First-principles data

KLaTi2O6 (potassium lanthanum titanium oxide) (space group C2/m); r2SCAN; volume 16.9 Å3/atom
VH4O2BrCl (space group Cm); PBEsol (remark: not the ground state); volume 13.1 Å3/atom
Ba2Tl2O5 (barium thallium oxide) (space group Ima2), -2.4% biaxial strain in the (001) plane; PET-MAD-S 1.6 (machine-learned potential); volume 17.9 Å3/atom; vs measured: unstrained Ba2Tl2O5 (Pnma): volume 18.17 Å³/atom (diffraction)
SrCuAlSi2 (strontium copper aluminum silicide) (space group I-4m2); PBEsol; volume 18.0 Å3/atom
Cd2VO4 (cadmium vanadium oxide) (space group C2/m); r2SCAN; volume 13.2 Å3/atom
MgV2O5 (space group Cmcm); r2SCAN; volume 12.6 Å3/atom
HfSe2I2 (space group C2/m); BEEF-vdW; volume 35.5 Å3/atom
TlGaPAs (space group R3m); r2SCAN; volume 25.1 Å3/atom